1. LiOH, neutral H vacancy in a sheet, 24-atom cell: DFT-PBE calculated widest gap near the Fermi level 2.884 eV, calculated gap between filled and empty levels 0.869 eV
2. rocksalt LiF, Pd_{Li} center, sublattice concentration 1/27: PBE0+D3(BJ) calculated widest gap near the Fermi level 3.721 eV, calculated gap between filled and empty levels 0.000 eV, net spin moment of the cell 1 μB, largest spin moment on one atom 0.789 μB; vs expt.: undoped LiF (Fm-3m): band gap = 13.6 eV (direct)
3. Ge2SSe in R3m, #160: DFT-PBE calculated widest gap near the Fermi level 0.265 eV, calculated gap between filled and empty levels 0.265 eV; vs expt.: Ge2SSe (alloy, Pnma): band gap = 1.28 eV (optical absorption)
4. wurtzite MgSe in P63mc, neutral Se vacancy, 36-atom cell: hybrid DFT (HSE06) calculated widest gap near the Fermi level 2.736 eV, calculated gap between filled and empty levels 2.736 eV; vs expt.: undoped MgSe (zincblende, F-43m): band gap = 4.0 eV
5. RbNa2BO3 in Pmmn, #59: DFT-PBEsol calculated widest gap near the Fermi level 3.087 eV, calculated gap between filled and empty levels 3.087 eV
6. Ge2Si in I-4m2, Sn substituting for Ge (next to 4 Ge), 1 in 20: HSE06@PBE calculated widest gap near the Fermi level 0.982 eV, calculated gap between filled and empty levels 0.982 eV
7. SnSi3O8 in C2/m, #12: HSE06@PBE calculated widest gap near the Fermi level 5.019 eV, calculated gap between filled and empty levels 5.019 eV
8. GaAlO3 in R-3, #148: DFT-PBE calculated widest gap near the Fermi level 4.130 eV, calculated gap between filled and empty levels 4.130 eV; vs expt.: GaAlO3 (alloy, R-3c): band gap = 6.45 eV (film, XPS energy-loss onset)
9. YSc2InN4 in I-4m2, #119, +2.25% biaxial strain in the (001) plane: DFT-PBE calculated widest gap near the Fermi level 0.667 eV, calculated gap between filled and empty levels 0.667 eV
10. MoWS4 in P-6m2, neutral O interstitial, 24-atom cell: PBE0@PBE calculated widest gap near the Fermi level 1.968 eV, calculated gap between filled and empty levels 1.968 eV; vs expt.: undoped MoWS4 (alloy, P63/mmc): band gap = 1.4 eV (photoluminescence at ambient conditions)
11. MoSSe in P-6m2, #187: DFT (LDA) calculated widest gap near the Fermi level 0.693 eV, calculated gap between filled and empty levels 0.693 eV; vs expt.: MoSSe (P3m1): optical gap = 1.78 eV (film, 1 layer, 0 K, photoluminescence of the neutral exciton)
12. Al2PAs in R3m, #160, biaxially strained by -1.2% in the (0001) plane ({111} in cubic notation): HSEsol calculated widest gap near the Fermi level 1.847 eV, calculated gap between filled and empty levels 1.847 eV
13. KNaLi2Se2 in P4mm, P substituting for Se (site 1 of 2), under +1% of biaxial strain in the (001) plane, 6.25% P: RPBE+D3 calculated widest gap near the Fermi level 1.807 eV, calculated gap between filled and empty levels 0.000 eV
14. HfSSe in P-3m1: r2SCAN+D3(BJ) calculated widest gap near the Fermi level 0.654 eV, calculated gap between filled and empty levels 0.654 eV
15. Y2Sc2InN5 in R-3m, neutral N vacancy (next to 6 Sc), 30-atom cell: DFT (r2SCAN) calculated widest gap near the Fermi level 1.044 eV, calculated gap between filled and empty levels 0.000 eV
16. Mg2ZnO3 in P-3m1, #164, biaxially strained by +1.2% in the (0001) plane ({111} in cubic notation): HSE06@PBE calculated widest gap near the Fermi level 5.158 eV, calculated gap between filled and empty levels 5.158 eV
17. GaAl5P3As3 in P1, #1, Se_{As} center (site 2 of 3), sublattice concentration 1/6: PBE+D3 calculated widest gap near the Fermi level 1.182 eV, calculated gap between filled and empty levels 0.000 eV
18. Ge2SiN4 in I-42d, #122, In_{Ge} center, 25% In-doped: DFT-PBE calculated widest gap near the Fermi level 1.575 eV, calculated gap between filled and empty levels 0.000 eV
19. HfTiZr2O8 in C222, #21, Ti_{i}× center, simulation box of 36 atoms: DFT (LDA) calculated widest gap near the Fermi level 2.918 eV, calculated gap between filled and empty levels 0.068 eV
20. Li6VCl8 in Fm-3m, #225, v_{Li}× center, simulation box of 30 atoms: DFT-PBE (remark: doubtful) calculated widest gap near the Fermi level 1.820 eV
21. Zr2TiSnN4Cl4 in Fmm2, neutral Zr interstitial, 36-atom cell: DFT-PBE calculated widest gap near the Fermi level 0.629 eV, calculated gap between filled and empty levels 0.629 eV
22. Zn2SeS in P3m1, #156, V_{S}× center (site 2 of 2), simulation box of 32 atoms: DFT (LDA) calculated widest gap near the Fermi level 1.469 eV, calculated gap between filled and empty levels 1.469 eV
23. InTe, sheet: PBE0@PBE calculated widest gap near the Fermi level 2.977 eV, calculated gap between filled and empty levels 2.977 eV
24. InGaN2 in P-4m2, #115: HSE06@PBE calculated widest gap near the Fermi level 1.158 eV, calculated gap between filled and empty levels 1.158 eV; vs expt.: In0.5Ga0.5N (alloy, wurtzite, P63mc): band gap = 1.75 eV (film, 295 K, optical absorption)